Formula, Space group, Case, Theory, Remark, Result, measured
Ba2Cu2HfS5, C2/m, -, WC, doubtful: it includes the strain energy of another functional's geometry, formation enthalpy -1.59 eV per atom, -
NaAgAl2S2Te2, "C2, monoclinic", -, LDA, -, formation enthalpy -0.77 eV per atom, -
CdSnAsSb, "R3m, rhombohedral", uniaxial strain ∥ [0001]: +3%, rSCAN, -, density of states within about 0.2 eV of the Fermi energy 0.050 states/eV per atom; strain energy per atom 5.413 meV/atom; stress along the uniaxial loading direction (positive for tension) 1.853 GPa, -
CaScCuTe3, "P21/m, monoclinic", -, PET-OMat-S (machine-learned potential), -, "minimum optical phonon frequency ω_min at the Γ point (imaginary modes negative) 27.76 cm⁻¹; mean κ_lat (T = 300 K) 1.338 W/m·K; mean phonon thermal conductivity κph at 300 K, excluding phonon-isotope scattering 1.343 W/m·K", -
SrCuO6I, P312, +1.5% uniaxial strain along [1-100], HSE, without LO-TO splitting, top zone-centre optical mode 732 cm⁻¹, -
zinc-blende BN, -, +0.5% equibiaxial strain in (111), r²SCAN, -, strain energy per atom 0.843 meV/atom; average in-plane stress (σxx + σyy)/2 (tensile > 0) 5.262 GPa, -
Sc6As3TeSe2, "C2/m, monoclinic", -, HSE03, -, density of states within about 0.4 eV of the Fermi energy 0.371 states/eV per atom; Sc2AsSe–Sc2AsTe mixing energy (R-3m endmembers as reference) 12.64 meV/atom, -
anatase TiO2, "I41/amd, tetragonal", -, PET-MAD-S 1.6 (machine-learned potential), -, mean atomic volume 11.3 A^3/atom, volume = 11.36 Å³/atom (diffraction)
Ga2AsSb, Cm, "+3% uniaxial strain along [100], other dimensions held", r2SCAN+D4, -, "calculated direct gap Eg,dir 0.192 eV", "unstrained GaAs0.5Sb0.5 (alloy, F-43m): band gap = 0.81 eV"
Ba4Se2BrCl3, Cm, -, GGA-PBEsol, -, formation enthalpy -2.35 eV per atom, -
BaPtAu4, Cmmm, -, HSE, -, bulk elastic modulus 102 GPa, -
Ga2Al4N5P, P3m1, "+2.25% biaxial strain in the (11-20) plane, other dimensions held", HSE, -, calculated band-gap energy 0.00 eV, -